crystal	symmetry	system	theory	remark	average volume per atom [Å³ per atom]	measured
hcp Co	P63/mmc	spins parallel	SOGGA	-	10.3	Co (P63/mmc): volume 11.07 Å³/atom (diffraction)
CaSc2Pt3	P4/mmm	+3% uniaxial strain along [001]	MACE-MPA-0 (machine-learned potential)	-	19.3	-
tetragonal Pb₂SeTe	#123	-	r²SCAN	-	29.3	-
orthorhombic CoLaPt₃Rh	#74	-	r²SCAN+rVV10	not the ground state	17.6	-
orthorhombic Ge₃TaTiV	#44	at p = 10 GPa	optB88-vdW	-	16.2	-
tetragonal CCu₃S₄	#121	uniaxial strain ε = +1% along [001]	r²SCAN	-	15.4	-
NaAgTa2N4	P1	at 4 GPa	PBEsol	-	14.3	-
MgS	P63mc	started as P63mc	PET-OMAD-S (machine-learned potential)	-	22.5	MgS (Fm-3m): volume 17.61 Å³/atom (diffraction)
Ge4Sn4S2Te5Se	P2/m	-	PET-OMAD-S (machine-learned potential)	-	25.8	-
rhombohedral Nb₄Se₁₀W	#160	under biaxial strain of -3% in the (0001) plane	r²SCAN+rVV10	-	20.8	-
tetragonal GaHgSe₂	#140	at p = 4 GPa	PBEsol	-	21.2	-
HfCr2In	P4/mmm	-	AM05	not the ground state	16.5	-
tetragonal cadmium metatitanate (CdTiO₃)	#140	-	HSE06	-	11.0	CdTiO3 (Pna21): volume 11.03 Å³/atom (diffraction)
Ga5As2Sb3	R3m	-	PBEsol	-	26.2	-
CaSnCd2O4	Pm	-	MACE-MPA-0+D3(BJ) (machine-learned potential)	-	16.8	-
Ti3FeTe6	R-3	-	PBEsol	-	22.1	-
tetragonal Pb₂SeTe₂Zn	#139	-	PET-OMat-S (machine-learned potential)	-	31.9	-
carbon dioxide-III	#64	under biaxial strain of +0.75% in the (010) plane	r²SCAN+D4	-	14.1	unstrained CO2 (Pa-3): volume 14.82 Å³/atom (150 K, diffraction)
VAg5	P2/m	-	PBEsol	-	16.5	-
beta-tetrathiafulvalene (C₆H₄S₄)	-	-	HSE06+D3	-	14.9	volume 14.46 Å³/atom (100 K, diffraction)
Ti4InAs3	P63/mmc	+1% biaxial strain in the (11-20) plane	r²SCAN	-	18.6	-
rhombohedral BGa₄N₄Sb	#160	-	r²SCAN	-	13.4	-
hexagonal GeMn₂	#194	spin-polarized, FM	PBEsol	-	12.1	-
Ti5Rh4Pt	P4/mmm	-	r²SCAN+rVV10	-	14.7	-
W	Pm-3n	-1% uniaxial strain along [110]	r²SCAN	-	16.1	unstrained W (Pm-3n): volume 16.42 Å³/atom (diffraction)
hexagonal IrNi₅	#189	at p = 4 GPa	SevenNet-l3i5 (machine-learned potential)	-	11.3	-
rhombohedral Br₆InTi	#148	-	LDA	-	26.3	-
triclinic C₆H₆AlIO₂	#2	at p = 0.5 GPa	r²SCAN+D3(BJ)	-	11.7	-
monoclinic Co₃FeSi₂	#12	C2/m ordering, 41% unlike pairs	r²SCAN	doubtful	10.7	-
MoSn3S6Se2	C2/m	-	PET-MAD-S 1.6 (machine-learned potential)	-	24.4	-
hexagonal InMo₃O₉	#183	uniaxial strain ε = +2.4% along [0001]	PBEsol	-	14.3	-
hexagonal BaPb₂Rh₃	#191	-	r²SCAN+SOC	-	22.2	-